DFT results

[LDA] CrVO4-type PVO4 (Cmcm), spins up-up-down-down: largest atomic spin magnetic moment = 1.775 Bohr magnetons, E − E(FM start) = -10.39 meV per V atom [expt.: PVO4 (Cmcm): ordered moment = 0.8 μB (for V, 2 K, neutron powder diffraction)]
[HSE06+D3(BJ)] C10H24Cu2N4O8 (P-1), at 2 GPa (remark: not the ground state): largest atomic spin magnetic moment = 0.688 Bohr magnetons
[PBEsol+U] tetragonal Sr2NiWO6, uniaxial strain ε = +2% along [001]: largest atomic spin magnetic moment = 1.776 Bohr magnetons [expt.: Sr2NiWO6 (I4/m): ordered moment = 1.9 μB (for Ni, give or take 0.2, at 1.5 K, by neutron diffraction, on a powder)]
[r²SCAN] tetragonal Zr2TaMn3 (P4/mmm, #123), using the Ti2TaMn3 cell parameters (remark: doubtful): largest atomic spin magnetic moment = 1.099 Bohr magnetons
[HSE] CoMnO2F2 (Cmmm) (remark: not the ground state): largest atomic spin magnetic moment = 3.487 Bohr magnetons
[PBEsol+U+SOC] double perovskite Ba2NiMoO6 (Fm-3m, #225): largest atomic spin magnetic moment = 1.806 Bohr magnetons, maximum magnitude of the site-projected orbital moment = 0.201 Bohr magnetons [expt.: ordered moment = 2.04 μB (for Ni, neutron powder diffraction)]
[optB88-vdW] monoclinic C5H13Cl3N2Mn (P2_1, #4): largest atomic spin magnetic moment = 4.447 Bohr magnetons
[GGA-PBEsol] FeCuC5N6O (I4mm), +1.6% biaxial strain in the (110) plane, other dimensions held: largest atomic spin magnetic moment = 0.633 Bohr magnetons, ΔE vs. the undeformed cell = 2.538 meV per atom, average in-plane stress (σxx + σyy)/2 (tensile > 0) = 1.485 GPa
[EV93] alpha-MnMoO4-type CrVO4, at 4.5 GPa: largest atomic spin magnetic moment = 2.707 Bohr magnetons [expt.: CrVO4 (Cmcm) at ambient pressure: ordered moment = 2.1 μB (for Cr, 4.2 K)]
[r²SCAN] tetragonal FeF2 (I4/mmm, #139): largest atomic spin magnetic moment = 3.573 Bohr magnetons [expt.: FeF2 (rutile, P42/mnm): ordered moment = 4.05 μB (powder, for Fe, neutron diffraction)]
[HSE] tetragonal Gd2MoO2 (I4/mmm, #139), uniaxial ε_[001] = +2%, ε⊥ = 0: largest atomic spin magnetic moment = 6.864 Bohr magnetons
[mBJ] TiFe2Ge (Fm-3m), on the lattice of HfFe2Ge (remark: doubtful): largest atomic spin magnetic moment = 1.767 Bohr magnetons